crystal & symmetry & functional & static dielectric constant ε$_{0}$ & experimental value \\
\hline
samarium scandate (SmScO$_{3}$) & Pnma & DFT (r2SCAN) & 23.8 & static permittivity = 24 (capacitance at room temperature) \\